DFT results

MgCuSTe (space group Cc) / hybrid DFT (HSE06) (remark: doubtful) / theoretical band gap: 0.31 eV
InSO3H (space group P-1) / DFT (r2SCAN) / theoretical band gap: 2.27 eV
TiSi (space group Cmmm), (100) slab, 5.4 Å slab / r2SCAN+rVV10 / theoretical band gap: 0.00 eV; vs experiment: bulk TiSi (Pnma): band gap 0 eV (metallic, no gap)
ordered GaAs0.4Sb0.6 (space group I-4m2) / DFT (r2SCAN) / theoretical band gap: 0.39 eV
NaMnCl3 (space group R-3) / HSE12s / theoretical band gap: 5.59 eV
La3FeGa3Ge2 (space group P-62m) / hybrid DFT (HSE06) / theoretical band gap: 0.00 eV
Ba2RhH5 (space group I4mm) / r2SCANh / theoretical band gap: 0.98 eV
Al2BAs3 (space group I-4m2), (100) slab, 9.4 Å slab / N12-SX / theoretical band gap: 0.39 eV
tetragonal BiOCl, two-dimensional (2D) nanosheet, layer number N = 1 / r2SCAN+D3(BJ) / theoretical band gap: 3.21 eV; vs experiment: bulk BiOCl (P4/nmm): band gap 3.22 eV
Sn3S2Se4 (space group C2/m), sheet, 2 layers / GLLB-SC / theoretical band gap: 1.65 eV
TaMn2Si (space group Fm-3m), (110) slab, 6.2 Å slab / HISS / theoretical band gap: 0.00 eV
Ta2Nb (space group P-3m1) / DFT (r2SCAN) / theoretical band gap: 0.00 eV
Mg2Pb3S4Se (space group R-3m), (11-20) slab, 4.0 Å slab / HSEsol / theoretical band gap: 3.13 eV
CaLaAl2Si2 (space group C2/m) / HISS / theoretical band gap: 0.00 eV
Ti2GaN (space group R3m), (11-20) slab, 8.9 Å slab / HISS / theoretical band gap: 0.00 eV
GdNbO4 (space group P2/c), (010) slab, 10.9 Å slab / HSE03 / theoretical band gap: 4.45 eV; vs experiment: bulk GdNbO4 (monoclinic fergusonite, C2/c): band gap 4.93 eV (powder, UV-vis diffuse reflectance)